Q: What does r2SCAN+rVV10 give for triclinic cobalt iron sulfide CoFe2S6 [No. 2]?
A: The cell volume per atom is 14 Å3/atom.

Experiment gives Cs2PoI6 (Fm-3m) a volume of 45.52 Å³/atom (diffraction).
Task: estimate the r2SCAN+rVV10 result for cubic Cs2PoI6 [No. 225].
Answer: cell volume per atom 45 Å3/atom

Q: What does r2SCAN+U give for monoclinic lithium iron molybdenum oxide Li2Fe3MoO8 [No. 5]?
A: The cell volume per atom is 11 Å3/atom.

When Ni3TeO6 (R3) is measured, the ordered moment is 2.03 μB (for Ni, neutron powder diffraction).
Q: What does DFT (r2SCAN) give for monoclinic Ni3TeO6 [No. 7]?
A: The maximum on-site magnetic moment is 1.63 Bohr magnetons, the saturation magnetisation μ_0M_s is 0.23 T and the energetic preference for ferromagnetism over the lowest-lying alternative ordering is -11 meV per magnetic atom.

Task: estimate the DFT (r2SCAN) result for CrV2O5 [Cc].
Answer: maximum on-site magnetic moment 2.32 Bohr magnetons, saturation magnetisation μ_0M_s 0.87 T, modulus of the electron spin polarization P(EF) 100 % and energetic preference for ferromagnetism over the lowest-lying alternative ordering 13 meV per magnetic atom

Task: estimate the r2SCAN+rVV10 result for Cs2MnCrCl6 [I4/mmm].
Answer: total magnetic moment per atom 0.0 Bohr magnetons per atom

Task: estimate the r2SCAN+rVV10 result for Cs2TlBiBr6 [Fm-3m].
Answer: ΔHf -1.4 eV per atom

Task: estimate the r2SCAN+rVV10 result for rhombohedral KCaO3H3 [No. 161].
Answer: crystallographic density Dx 2.23 g/cm³, decomposition energy ΔEd (compound minus competing phases) 42 meV per atom and crystal binding energy relative to isolated atoms 4.13 eV per atom